Formula, Symmetry, Case, Theory, Volume per atom [Å3/atom], measured
O3-NaNiO₂, R3̄m, -, PBEsol, 9.7, NaNiO2 (C2/m): volume 9.98 Å³/atom (diffraction)
B1 KF, -, -, LDA, 17.0, volume 19.11 Å³/atom (diffraction)
TiGeSi, C2/c, +0.5% uniaxial strain along [100], PET-OMAD-S (machine-learned potential), 14.7, -
trigonal SbI₃, P3̄1m, -, rev-vdW-DF2, 42.3, SbI3 (R-3): volume 42.20 Å³/atom (diffraction)
cubic BaPbTiSnO₆, F4̄3m, uniaxial strain ε = -1.2% along [001], PET-OMAD-S (machine-learned potential), 12.9, -
H12CuGeN2O6, P-1, -, rev-vdW-DF2, 7.2, -
hexagonal Sc₂GaN₃, P6̄m2, -, PBEsol, 12.4, -
pyrite-type PtSb2, Pa-3, -, PBE, 23.4, volume 22.28 Å³/atom (diffraction)
hexagonal RbPb₂PBr₂, P6̄m2, under biaxial strain of -1% in the (0001) plane, RPBE, 35.0, -
tetragonal CuAl₂, I4/mmm, under biaxial strain of +1.2% in the (001) plane, r2SCAN, 14.4, unstrained CuAl2 (I4/mcm): volume 14.96 Å³/atom (diffraction)
monoclinic W₂NbSi₆, C2/m, -, PBE, 14.0, -
orthorhombic MoFe, Cmmm, -, PBEsol, 13.2, -